Calculated properties

crystal  space group  expt.  functional  remark  result
Ag2Sc2SnS6  #12  -  DFT-r2SCAN  -  high-frequency relative permittivity 7.83; index of refraction 2.80; Δn 0.188; normal-incidence reflectance below the band gap 0.224; electronic contribution to the polarizability 39.1 Å³ per formula unit; max. polar LO freq. 364 cm-1
La2O2(SeO4)  #15  -  DFT-HSE06  -  high-frequency relative permittivity 3.63; index of refraction 1.91; Δn 0.053; normal-incidence reflectance below the band gap 0.097; electronic contribution to the polarizability 14.4 Å³ per formula unit
perovskite KMgF3  #221  electronic permittivity 2.04 (cubic perovskite), refractive index 1.404 (powder, at 589 nm, grain immersion)  DFT-HSE06  -  high-frequency relative permittivity 1.99; index of refraction 1.41; Δn 0.000; normal-incidence reflectance below the band gap 0.029; electronic contribution to the polarizability 3.74 Å³ per formula unit
cubic perovskite RbCoF3  -  electronic permittivity 2.18 (infrared reflectivity fit), refractive index 1.504 (powder, at 589 nm, grain immersion)  DFT-HSE06  -  high-frequency relative permittivity 2.37; index of refraction 1.54; Δn 0.000; normal-incidence reflectance below the band gap 0.045; electronic contribution to the polarizability 5.24 Å³ per formula unit
α-P3N5  C2/c  -  DFT-r2SCAN  -  high-frequency relative permittivity 3.78; lattice contribution to the permittivity ε_latt 4.26; index of refraction 1.94; Δn 0.120; normal-incidence reflectance below the band gap 0.103; electronic contribution to the polarizability 11.3 Å³ per formula unit
RbCrO3Cl  #14  -  DFT-r2SCAN  -  high-frequency relative permittivity 2.68; lattice contribution to the permittivity ε_latt 2.53; index of refraction 1.64; Δn 0.036; normal-incidence reflectance below the band gap 0.058; electronic contribution to the polarizability 10.5 Å³ per formula unit
Ba5OS4  #79  -  DFT-HSE06  -  high-frequency relative permittivity 4.22; index of refraction 2.05; Δn 0.003; normal-incidence reflectance below the band gap 0.119; electronic contribution to the polarizability 37.6 Å³ per formula unit
BaGe2As2  #105  -  r2SCAN and r2SCAN+rVV10  -  high-frequency relative permittivity 12.4; lattice contribution to the permittivity ε_latt 6.98; index of refraction 3.52; Δn 0.251; normal-incidence reflectance below the band gap 0.310; electronic contribution to the polarizability 25.0 Å³ per formula unit
AgS2O7  P-1  -  r2SCAN and HSE06  -  high-frequency relative permittivity 3.30; lattice contribution to the permittivity ε_latt 4.01; index of refraction 1.82; Δn 0.494; normal-incidence reflectance below the band gap 0.084; electronic contribution to the polarizability 15.8 Å³ per formula unit
SrBiNbO6  P-31c  -  DFT-HSE06  -  high-frequency relative permittivity 4.12; index of refraction 2.03; Δn 0.435; normal-incidence reflectance below the band gap 0.115; electronic contribution to the polarizability 16.7 Å³ per formula unit
KAlAs2O7  #2  -  DFT-r2SCAN  -  high-frequency relative permittivity 2.78; lattice contribution to the permittivity ε_latt 7.09; index of refraction 1.67; Δn 0.054; normal-incidence reflectance below the band gap 0.062; electronic contribution to the polarizability 13.1 Å³ per formula unit
AgFeF4  #53  -  r2SCAN+U and HSE06  has imaginary modes  high-frequency relative permittivity 2.76; index of refraction 1.66; Δn 0.073; normal-incidence reflectance below the band gap 0.062; electronic contribution to the polarizability 7.16 Å³ per formula unit; max. polar LO freq. 648 cm-1
calciotantite (CaTa4O11)  -  -  DFT-HSE06  -  high-frequency relative permittivity 4.37; index of refraction 2.09; Δn 0.054; normal-incidence reflectance below the band gap 0.125; electronic contribution to the polarizability 26.0 Å³ per formula unit
Be2Si2AsP3  #5  -  DFT-HSE06  -  high-frequency relative permittivity 8.59; index of refraction 2.93; Δn 0.025; normal-incidence reflectance below the band gap 0.241; electronic contribution to the polarizability 23.6 Å³ per formula unit
Sr2Zr7O16  #148  -  DFT-r2SCAN  -  high-frequency relative permittivity 4.48; lattice contribution to the permittivity ε_latt 15.9; index of refraction 2.12; Δn 0.038; normal-incidence reflectance below the band gap 0.128; electronic contribution to the polarizability 40.9 Å³ per formula unit
Tl2Ti(IO3)6  R-3  -  DFT-r2SCAN  -  high-frequency relative permittivity 4.52; lattice contribution to the permittivity ε_latt 16.4; index of refraction 2.13; Δn 0.035; normal-incidence reflectance below the band gap 0.130; electronic contribution to the polarizability 56.0 Å³ per formula unit
RbMnP  #129  -  r2SCAN+rVV10 and HSE06  -  high-frequency relative permittivity 6.46; lattice contribution to the permittivity ε_latt 3.03; index of refraction 2.54; Δn 0.424; normal-incidence reflectance below the band gap 0.189; electronic contribution to the polarizability 11.1 Å³ per formula unit
PdSeO3  #12  -  DFT-HSE06  -  high-frequency relative permittivity 4.18; index of refraction 2.05; Δn 0.290; normal-incidence reflectance below the band gap 0.118; electronic contribution to the polarizability 8.93 Å³ per formula unit
Ru2AsP3  #6  -  DFT-r2SCAN  -  high-frequency relative permittivity 18.1; lattice contribution to the permittivity ε_latt 11.5; index of refraction 4.25; Δn 0.525; normal-incidence reflectance below the band gap 0.383; electronic contribution to the polarizability 18.4 Å³ per formula unit
MgMn3O7  R-3  -  r2SCAN+U and HSE06  -  high-frequency relative permittivity 5.25; lattice contribution to the permittivity ε_latt 6.78; index of refraction 2.29; Δn 0.792; normal-incidence reflectance below the band gap 0.154; electronic contribution to the polarizability 16.7 Å³ per formula unit
CsUF6  #148  -  r2SCAN+U and HSE06  -  high-frequency relative permittivity 2.17; lattice contribution to the permittivity ε_latt 3.16; index of refraction 1.47; Δn 0.023; normal-incidence reflectance below the band gap 0.037; electronic contribution to the polarizability 10.3 Å³ per formula unit
BaZrGe2O7  #5  -  DFT-HSE06  -  high-frequency relative permittivity 3.36; index of refraction 1.83; Δn 0.052; normal-incidence reflectance below the band gap 0.087; electronic contribution to the polarizability 16.8 Å³ per formula unit
HfFeIrGa  #216  -  DFT-HSE06  -  high-frequency relative permittivity 25.9; index of refraction 5.09; Δn 0.000; normal-incidence reflectance below the band gap 0.451; electronic contribution to the polarizability 12.5 Å³ per formula unit
K2ZnCr4O14·2H2O  #2  -  DFT-HSE06  -  high-frequency relative permittivity 2.86; index of refraction 1.69; Δn 0.136; normal-incidence reflectance below the band gap 0.066; electronic contribution to the polarizability 33.2 Å³ per formula unit